Calculated properties

Compound & Symmetry & Case & Functional & Atomic volume [Å³/atom] & experiment \\
\hline
Ga4AlSb5 & Cm & -0.75% uniaxial strain along [0001] & r2SCAN meta-GGA & 28.9 & - \\
GdBa2SbO6 double perovskite & - & - & SevenNet-l3i5 (machine-learned potential) & 15.8 & - \\
CoMnGe & P63/mmc & - & MACE-MPA-0 (machine-learned potential) & 12.6 & - \\
BaLi2AsP & I4mm & - & SCAN & 21.2 & - \\
Zn3HgSSe3 & Pm & - & r2SCAN meta-GGA & 23.5 & - \\
Ga2RuHf6 & P-62m & pressure: 8 GPa & GGA-PBEsol & 18.2 & - \\
NiVSi & Pnma & under biaxial strain of -3% in the (010) plane & PET-OMat-S (machine-learned potential) & 11.9 & - \\
LuGaO3 & R3m & - & GGA-PBEsol & 12.7 & - \\
Tc2Ba6N6O & R-3 & - & GGA-PBEsol & 21.1 & - \\
CuPdNi2Mn2 & P4/mmm & - & PET-OMat-S (machine-learned potential) & 12.8 & - \\
Ag4Au & I4/m & - & r2SCAN+SOC & 17.3 & - \\
ZrRh6Ga & P4/mmm & - & GGA-PBEsol & 14.3 & - \\
Li4CuBr5 & R3m & +1% uniaxial strain along [11-20] & r2SCAN meta-GGA & 24.3 & - \\
K2PdCu2Cl8 & C2/m & - & r2SCAN meta-GGA & 24.5 & - \\
defect chalcopyrite Ga2HgSe4 & - & - & r2SCAN meta-GGA & 26.2 & - \\
Zn4CuCaBaGe3 & P-4m2 & under biaxial strain of +1.5% in the (001) plane & PET-OMat-S (machine-learned potential) & 20.7 & - \\
HfSiO4 & I41/amd & - & r2SCAN meta-GGA & 10.7 & volume 10.73 Å³/atom (diffraction) \\
LaMg2Lu & Fm-3m & - & SevenNet-0 (machine-learned potential) & 28.4 & - \\
Ag2CdPbSSe3 & Amm2 & - & MACE-MPA-0 (machine-learned potential) & 28.8 & - \\
SnNi6Ca2C & R-3m & under biaxial strain of +2.4% in the (0001) plane & GGA-PBEsol & 15.1 & - \\
ordered LiGaSe1.5S0.5 & Fmm2 & - & PET-MAD-S 1.6 (machine-learned potential) & 20.8 & - \\
ordered Sn1.5SiGe0.5N4 & Cm & pressure: 5 GPa & r2SCAN meta-GGA & 10.8 & - \\
ε-NbN & P63/mmc & - & r2SCAN meta-GGA & 10.8 & NbN (Fm-3m): volume 10.57 Å³/atom (diffraction) \\
AlZn5Ag2 & Pbam & under biaxial strain of +2% in the (010) plane & GGA-PBEsol & 15.2 & - \\